Calculated properties

With DFT (LDA), we obtain for a neutral Sb vacancy (site 4 of 6) in GaAl5Sb6 (P3m1) (48-atom cell) a calculated energy separation between the highest filled and lowest empty states of 0.000 eV.
With PET-OMat-S (machine-learned potential), we obtain for NiCo₂SiGe (No. 156) a volume of 12.4 Å^3/atom.
With SevenNet-l3i5+D3(BJ) (machine-learned potential), we obtain for CdMgSSe (No. 160) a volume of 25.5 Å^3/atom.
With DFT (LDA), we obtain for Tl₂VCS(112̄0) surface (No. 187) (3.4 Å film) an ionization potential (IP) of 3.76 eV.
In experiments on Ga2O3 (C2/m), the volume is 10.44 Å³/atom (273 K, diffraction). Calculations on corundum-type Ga₂O₃ with PET-MAD-S 1.6 (machine-learned potential) yield a volume of 9.7 Å^3/atom.
With DFT (PBEsol), we obtain for Hf3Nb5C8 (Amm2) (remark: doubtful) a DOS within ~0.4 eV of EF of 0.318 states/eV per atom.
With DFT (LDA), we obtain for a sulfur-for-nitrogen substitution (site 4 of 6) in In₄GaAlN₆ (No. 156) (1 in 18) (remark: doubtful: it includes the strain energy of another functional's geometry) an energy of substitution of 0.89 eV.
Calculations on the (110) surface of MnCoB4 (Pmm2) (9.4 Å film) with DFT (PBEsol) (remark: doubtful) yield an average distance from each atom to its closest neighbor of 1.827 Å, a z_max − z_min of the slab's atomic positions of 7.735 Å and a shortest interatomic contact of 1.681 Å.
With PW91+SOC, we obtain for Si₄Ge₃C (No. 215) a DOS within ~0.4 eV of EF of 0.095 states/eV per atom.
With PET-OMat-S (machine-learned potential), we obtain for a neutral bromine vacancy in cubic Cs₂SnBr₆ (36-atom cell, from the pure elements) a defect formation enthalpy ΔHf of 1.31 eV.
With DFT (PBE), we obtain for K₃Ag₆NbP₂S₁₂ (No. 23) a crystal density of 3.736 g/cc, an average distance from each atom to its closest neighbor of 2.388 Å, a lattice parameter a of 6.655 Å, a b-axis length of 8.747 Å, a length of lattice vector c of 19.92 Å and an average bond length from P to its 4 closest atoms of 2.072 Å.
Calculations on the (11-20) surface of CdBeSeTe (P3m1) (6.2 Å film) with PBE+D3(BJ) yield an electron affinity χ of 3.60 eV.